DFT results

With r²SCAN, we obtain for YPt₂Zn₄ (#136) a magnetization M of 0.00 Bohr magnetons per atom.

Calculations on α-pentatantalum trisilicide (#140) with r²SCAN yield a ρ of 13.00 g cm⁻³, a decomposition energy (negative if stable) of -61 meV/atom, a cohesive energy per atom of 7.39 eV atom⁻¹ and a density of states at the Fermi energy of 0.33 per eV per atom. In the lab, it shows a density of 13.06 g/cm³ (given as specific gravity).

With r²SCAN, we obtain for CaAl2O4 (P6322) a magnetization M of 0.00 Bohr magnetons per atom.

Calculations on the (001) surface of SrDy2O4 (Pnma) with r²SCAN yield a surface energy σ of 1.02 J/m2.

With r²SCAN, we obtain for a (101)-oriented surface of ZrMn₄Ni₁₅ (#123) a surface energy σ of 2.50 J/m2.

Calculations on magnesium tetraboride (#62) with r2SCAN+rVV10 yield a shear modulus G of 119 GPa and a Young's modulus of 289 GPa.

With HSE, we obtain for LiAg₂Cl₃ (#164) a computed smallest direct gap of 3.46 eV and a computed Eg (with SOC) of 3.26 eV.

Calculations on the (11-21) surface of Ti2Mn3Ge (P63/mmc) with r²SCAN yield a surface energy σ of 1.80 J/m2.

With r²SCAN, we obtain for Ga₃SiCN₃ (#6) an E_form of -0.59 eV atom⁻¹.

With r²SCAN, we obtain for monoclinic iron orthoniobate (#13) an E_form of -2.39 eV atom⁻¹.

Calculations on a (010)-oriented surface of aluminum tetraoxycarbide (#36) with r²SCAN yield a surface energy σ of 1.46 J/m2.

With r²SCAN, we obtain for ZnMnS₂ (#156) a volume of 20.5 Å^3/atom.

Calculations on zinc-blende gallium(III) arsenide (#216) with r2SCAN+rVV10 yield an E_form of -0.44 eV atom⁻¹. In the lab, it shows a formation enthalpy of -71 kJ/mol (298 K).

With r2SCAN+D4, we obtain for a (103̄)-oriented surface of C₄S₂F₁₂ (#14) a surface energy σ of 0.11 J/m2.

With r2SCAN+U, we obtain for TiV₂O₄ (#12) a volume of 10.6 Å^3/atom.

With GGA-PBEsol, we obtain for ZrTi2H4 (Fd-3m) a volume of 9.4 Å^3/atom.

With r²SCAN, we obtain for a (211)-oriented surface of Ag₃ZrTe₄ (#215) a surface energy σ of 0.39 J/m2.

Calculations on OsSn (P213) with HSE yield a computed smallest direct gap of 0.67 eV.

With DFT (HSE06), we obtain for elpasolite Rb₂NaCrF₆ an Eg (HSE06 starting point for G₀W₀) of 5.85 eV.

Calculations on the (310) surface of Sc3CdN (Pm-3m) with r²SCAN yield a surface energy σ of 1.79 J/m2.

Calculations on MgZn3S4 (P-43m) with r2SCAN+rVV10 yield a magnetization M of 0.00 Bohr magnetons per atom.

With r²SCAN, we obtain for the (001) surface of V8Co (I4/mmm) a workfunction of 3.69 eV.

With r²SCAN, we obtain for rutile germania an E_form of -1.82 eV atom⁻¹. Experiment gives GeO2 (P42/mnm) a formation enthalpy of -580.1 kJ/mol (298.15 K).

With r²SCAN, we obtain for HfNi2B2 (C2/c) an incompressibility of 236 GPa.